SCAN gives In7P5As2 (C2) (C2 order with 43% unlike pairs) (remark: doubtful: it includes the strain energy of another functional's geometry) an enthalpy of formation of -0.33 eV per atom.

PBE predicts that Ta2TiVC4 (Pmmm) has an average DOS within approximately ±0.2 eV of the Fermi level of 0.376 states/eV per atom.

PBE predicts that stannite-type copper zinc tin sulphide has a calculated density of 4.461 g/cm3, an avg. NN distance rNN of 2.343 Å, a unit cell dimension a of 5.464 Å, a cell parameter along the c axis of 10.96 Å and an average Zn-site bond length (4 nearest neighbors) of 2.376 Å. Experimentally, it has a density of 4.54 g/cm³ (kesterite, powder, measured density, not X-ray, direct density measurement) and a = 5.433, c = 10.837 Å (powder X-ray diffraction).

PBEsol predicts that hexagonal TaSiC₂ (P6₃mc) has a volume per atom of 12.2 Å^3/atom.

PBEsol gives InAlSb2 (Cm) (-1% uniaxial strain along [001]) a calculated band-gap energy of 0.53 eV.

PBEsol+D3(BJ) predicts that α-LiFeO2-type lithium indate has a calculated minimum direct band gap of 2.471 eV.

PBEsol gives tetragonal W₂AuAl₅ (P4/mmm) (under biaxial strain of +0.5% in the (001) plane) (remark: doubtful) an average DOS within approximately ±0.2 eV of the Fermi level of 0.210 states/eV per atom.

PBEsol gives a sheet of Nb2W2S4Te3Se a calculated band-gap energy of 0.00 eV.

GW (G0W0@PBE) gives rhombohedral Zr₂Co₂PSb (R3m) (at p = 3 GPa) a calculated band-gap energy of 1.34 eV.

WC predicts that tetragonal La₂ScAlO₆ (P4/mmm) has a calculated minimum direct band gap of 2.873 eV.

r2SCAN predicts that monoclinic Al₂Zr₂O₇ (C2/m) (at p = 4 GPa) has a unit cell dimension a of 7.544 Å, a lattice parameter b of 7.100 Å, a cell parameter along the c axis of 5.122 Å, a calculated density of 4.384 g/cm3, an avg. NN distance rNN of 1.805 Å and a minimum first-shell distance around Al of 1.717 Å.

PBE+D3(BJ) gives Hf3ZrSe5Te3 (Pm) (-1.5% biaxial strain in the (001) plane) a unit cell dimension a of 6.428 Å, a lattice parameter b of 3.733 Å, a cell parameter along the c axis of 12.72 Å, a calculated density of 7.638 g/cm3, an avg. NN distance rNN of 2.705 Å and a minimum first-shell distance around Hf of 2.640 Å.

PBE predicts that trigonal CoAg₂Cu₅ (P3m1) has an enthalpy of formation of 0.16 eV per atom.

MACE-MPA-0 (machine-learned potential) gives triclinic Li₂In₂SiGe₃O₁₂ (P1) (remark: without LO-TO splitting) a highest-frequency Γ mode without LO–TO splitting of 928 cm⁻¹.

HSE06@PBE predicts that orthorhombic BaSrCa₂Sn₂ (Pmn2₁) (+3.6% shear deformation between [001] and [100]) has a calculated minimum direct band gap of 0.626 eV.

HSE03 gives a 2D sheet of BiSbSe₂Te a calculated band-gap energy of 1.18 eV.

GW (G0W0@PBE) predicts that CO2 (P6222) (at 9 GPa) has a calculated band-gap energy of 9.52 eV.

SevenNet-0 (machine-learned potential) predicts that Li2BiNbO6 (R-3) has a volume per atom of 11.8 Å^3/atom.

LDA gives trigonal Ga₃B₃N₅As (P3m1) (at p = 1 GPa) an average DOS within approximately ±0.4 eV of the Fermi level of 0.119 states/eV per atom.

MACE-MPA-0 (machine-learned potential) gives TiVO4 (Pnc2) (-3.6% biaxial strain in the (100) plane, other dimensions held) a strain energy per atom of 38.93 meV atom⁻¹ and an average in-plane normal stress (+ tensile, − compressive) of -17.93 GPa.

PBE0@PBE gives K2SeO (P63mc) (+1.6% uniaxial strain along [0001]) a calculated band-gap energy of 2.90 eV.

CHGNet 0.3.0 (machine-learned potential) gives rhombohedral Mo₆SbS₈ (R3̄) (under biaxial strain of +3% in the (0001) plane) a strain energy per atom of 3.677 meV atom⁻¹ and an average in-plane normal stress (+ tensile, − compressive) of 0.808 GPa.

rev-vdW-DF2 predicts that trigonal Ag₂CuIn (P3m1) has a volume per atom of 17.9 Å^3/atom.

PET-MAD-S 1.6 (machine-learned potential) predicts that Al8P3As5 (Cm) (Cm order with 46% unlike pairs) has an enthalpy of formation of -0.65 eV per atom.